Simulation summary

Q: What does MACE-MPA-0 (machine-learned potential) give for hexagonal LiCuH₂ [P6₃/mmc]?
A: The volume is 7.6 Å³/atom.

Task: estimate the GGA-PBEsol result for orthorhombic ordered Hf₀.₇₅Zr₀.₂₅O₂ [Pmm2].
Answer: volume 10.9 Å³/atom

In experiments on VC (Fm-3m), the volume is 9.14 Å³/atom (diffraction).
Q: What does PET-OMat-S (machine-learned potential) give for hexagonal VC (vanadium(IV) carbide) [P6̄m2]?
A: The volume is 9.2 Å³/atom.

Task: estimate the GGA-PBE result for trigonal NbW₂Mo₃C₆ [P3m1] (uniaxial [112̄0] strain of +1.5%).
Answer: volume 10.7 Å³/atom

When Cs2Ag2TiS4 (P42/mcm) is measured, the volume is 27.35 Å³/atom (153 K, diffraction).
Q: What does PET-MAD-S 1.6 (machine-learned potential) give for tetragonal Cs₂Ag₂TiS₄ [P4₂/mcm]?
A: The volume is 28.0 Å³/atom.

Task: estimate the revPBE+D3(BJ) result for tetragonal GaPSe₄ [I4̄] (-3.6% (001) biaxial strain) (remark: doubtful: it relaxed to a cell whose proportions differ from the given one's by over 8%).
Answer: volume 23.5 Å³/atom

Task: estimate the PET-OMat-S (machine-learned potential) result for Li2TlPb [Fm-3m].
Answer: volume 21.9 Å³/atom

Q: What does TPSS give for NbCrSi [P-62m]?
A: The volume is 13.8 Å³/atom.

Q: What does Stillinger-Weber (force field) give for CdHgSSe [P3m1] (-0.75% uniaxial strain along [11-20])?
A: The volume is 26.3 Å³/atom.

Task: estimate the GGA-PBE result for trigonal NbAlN₂ [P3̄m1] (+1.2% (0001) biaxial strain).
Answer: volume 10.0 Å³/atom

Q: What does PET-OMat-S (machine-learned potential) give for monoclinic CSi₇ [Cm] (+0.75% (001) biaxial strain)?
A: The volume is 17.7 Å³/atom.

Task: estimate the GGA-PBE result for hexagonal ZrWO₂ [P6̄] (under 2 GPa).
Answer: volume 12.0 Å³/atom

Experiment gives WO3 (P21/c) a volume of 13.22 Å³/atom (diffraction).
Q: What does PET-OMat-S (machine-learned potential) give for cubic tungstia?
A: The volume is 14.3 Å³/atom.

Q: What does rigid-ion Morse (force field) give for orthorhombic BaCaSn₂O₆ [Amm2]?
A: The volume is 13.5 Å³/atom.

Task: estimate the PET-MAD-S 1.6 (machine-learned potential) result for Hf3ZrSe8 [C2/m].
Answer: volume 25.3 Å³/atom

Task: estimate the MACE-MPA-0+D3(BJ) (machine-learned potential) result for orthorhombic ordered Hg₀.₈Cd₀.₂Te [Imm2].
Answer: volume 35.3 Å³/atom

Q: What does GGA-PBEsol give for orthorhombic BaSrZr₂O₆ [Amm2]?
A: The volume is 14.4 Å³/atom.

Q: What does rev-vdW-DF2 give for tetragonal ordered Sn₀.₅Ge₀.₅S [P4mm]?
A: The volume is 23.2 Å³/atom.

Experiment gives unstrained V3B4 (Immm) a volume of 8.62 Å³/atom (295 K, diffraction).
Q: What does r²SCAN give for V3B4 [Immm] (-1% biaxial strain in the (010) plane)?
A: The volume is 8.3 Å³/atom.

Task: estimate the GFN1-xTB (tight binding) result for SnSi3 [Fmm2] (+0.75% biaxial strain in the (010) plane).
Answer: volume 25.6 Å³/atom

Measurements on unstrained BaS (Fm-3m) find a volume of 32.58 Å³/atom (diffraction).
Q: What does GGA-PBEsol give for hexagonal BaS (barium monosulfide) [P6₃/mmc] (uniaxial [11̄00] strain of +0.8%)?
A: The volume is 31.9 Å³/atom.

Q: What does GGA-PBEsol give for Ni2AgCu3 [Pm]?
A: The volume is 11.9 Å³/atom.

Q: What does GGA-PBEsol give for tetragonal TaSbO₅ [I4mm]?
A: The volume is 18.6 Å³/atom.

Q: What does MACE-MPA-0 (machine-learned potential) give for trigonal ordered Mg₀.₂₅Cd₀.₇₅Te [P3m1] (uniaxial [112̄0] strain of +1%)?
A: The volume is 36.5 Å³/atom.

Task: estimate the DFT-LDA result for rhombohedral GeSc₂Se₂Te₂ [R3̄m].
Answer: volume 25.3 Å³/atom

Task: estimate the GGA-PBEsol result for trigonal HfTi₂N₃ [P3̄m1].
Answer: volume 10.0 Å³/atom

Q: What does MACE-MPA-0 (machine-learned potential) give for Cs3MoF6 [Fm-3m] (at 15 GPa)?
A: The volume is 18.5 Å³/atom.

Task: estimate the PET-OMat-S+D3(BJ) (machine-learned potential) result for trigonal In₅GaP₆ [P3m1] (uniaxial [0001] strain of -0.75%).
Answer: volume 24.6 Å³/atom

Task: estimate the revPBE result for monoclinic ordered GeS₀.₅Se₁.₅ [C2].
Answer: volume 30.4 Å³/atom

Task: estimate the r²SCAN result for AgBiO2 [R-3m].
Answer: volume 18.4 Å³/atom

Q: What does PET-OMAD-S (machine-learned potential) give for rhombohedral ZrNb₃C₄ [R3̄m] (+3% (0001) biaxial strain)?
A: The volume is 11.8 Å³/atom.

Task: estimate the GGA-PBE result for rhombohedral ordered Ge₂.₅Si₀.₅N₄ [R3̄m] (+1.5% (0001) biaxial strain).
Answer: volume 10.2 Å³/atom